DFT results

* AlB2N3 (Cmc21), -0.8% biaxial strain in the (010) plane: PBE volume 7 Å³ per atom
* cubic perovskite cesium calcium chloride: MACE-MPA-0 (machine-learned potential) volume 33 Å³ per atom
* WSnO5 (Cm), (001) in-plane biaxial strain of +0.75%: PBEsol volume 13 Å³ per atom
* CsCaBr2I (Pmma): r2SCAN+D4 volume 40 Å³ per atom
* Si7Ge3Sn4 (Imm2), +1% uniaxial deformation along [010]: r2SCAN density of states within about 0.4 eV of the Fermi level 0.064 states/eV per atom, energy relative to the unstrained cell 0.893 meV/atom, uniaxial stress, positive in tension 1.179 GPa
* ZnHgSTe (R3m): MACE-MPA-0 (machine-learned potential) volume 28 Å³ per atom
* ZnCd2SSe2 (Cm), (100) in-plane biaxial strain of -2%: Stillinger-Weber (force field) energy relative to the unstrained cell 7.563 meV/atom, mean in-plane stress, positive in tension -2.451 GPa
* AgNaClBr (R3m): PBEsol (remark: without LO-TO splitting) highest zone-center phonon frequency 168 cm⁻¹
* rock-salt GeSe (Fm-3m), -1.5% biaxial strain in the (001) plane: revPBE volume 24 Å³ per atom [observed: unstrained GeSe (Pnma): volume = 22.91 Å³/atom (diffraction)]
* Zn4GeSiO8 (P3m1): PBE mean electron effective mass 0.28 electron masses
* rock-salt chromium nitride (Fm-3m): PBE (remark: not the ground state) net magnetic moment 1.3 μB per atom
* hexagonal WSi2 (P6422): PBE (remark: doubtful: the gap is so narrow that the bands may be crossed or inverted) calculated smallest direct gap 0.637 eV